Crystal, Symmetry, Case, Method, Remark, Result, lab value
CsAu3Se2, No. 164, fixed RbAu3Se2 cell, GW (G0W0@LDA), -, calculated band gap 2.5 eV, -
hexagonal Laves phase ScOs2, -, -, r2SCAN, -, density 14.23 g/cm³; mean distance to the nearest neighbour 2.693 Å; lattice constant a 5.166 Å; lattice constant c 8.590 Å; mean distance from the Sc site to its 16 nearest neighbours 3.077 Å, "a = 5.179, c = 8.484 Å (C14)"
Mo3FeN4, P2/m, "+3% uniaxial strain along [010], other dimensions held", PBE, -, magnetic moment 0.3 μB per atom, -
Fe2CoPt, No. 25, "(001) biaxial strain, ε = +1.6%", EAM (force field), doubtful: it relaxed to a cell whose proportions differ from the given one's by over 8%, "energy relative to the unstrained cell 3.674 meV/atom; mean in-plane stress, positive in tension 3.164 GPa", -
Y2GeSiO7, No. 8, "(010) biaxial strain, ε = +0.75%", HSE06@PBE, -, calculated smallest direct gap 6.131 eV, -
TiS (titanium monosulphide), No. 187, -2% [0001] uniaxial strain, GFN1-xTB (tight binding), -, lowest optical phonon at the zone centre (negative if imaginary) 248.6 cm⁻¹, -
trigonal elemental selenium, No. 154, "(0001) biaxial strain, ε = -3.6%", optB88-vdW, -, volume 26 Å³ per atom, unstrained Se (P3121): volume = 26.10 Å³/atom (diffraction)
rock-salt thulium monoantimonide, -, -, PBE, -, density of states within about 0.2 eV of the Fermi level 6.185 states/eV per atom; mean Fermi velocity 0.676 10⁵ m/s; spin polarisation near the Fermi level -90.72 %; largest spin moment on one atom 1.441 μB, -
Ge3SeTe2, C2/m, -, r2SCAN, doubtful: the gap is so narrow that the bands may be inverted, electron effective mass 0.03 electron masses, -
Hf2Zr3Al, No. 155, -, PBEsol, -, volume 21 Å³ per atom, -
L12 triiron aluminide, No. 221, -, PBEsol, without LO-TO splitting, highest zone-center phonon 371 cm⁻¹, -
CuAu-type NiPt, -, -, PBE, -, density 15.73 g/cm³; mean distance to the nearest neighbour 2.643 Å; lattice constant a 2.715 Å; lattice constant c 3.632 Å; mean distance from the Ni site to its 12 nearest neighbours 2.667 Å, -
CsLiMn3O6, No. 5, -, PBE+U, -, magnetic moment 0.3 μB per atom, -
C54 TiSi2, Fddd, +1.2% biaxial strain in the (001) plane, PBE, -, longest distance from Ti to its first shell of neighbours 2.815 Å; strain normal to the (001) plane -0.381 %, -
Hf2Zr2C3N, No. 160, "uniaxial [0001] strain of +1.5%, laterally clamped", r2SCAN, -, density of states within about 0.2 eV of the Fermi level 0.151 states/eV per atom, -
BiSb5Te9, -, "2D form, uniaxial ΔL/L_0 = -2% along the in-plane direction orthogonal to a shortest lattice vector", HSE06@PBE, -, ionization energy 5.2 eV, -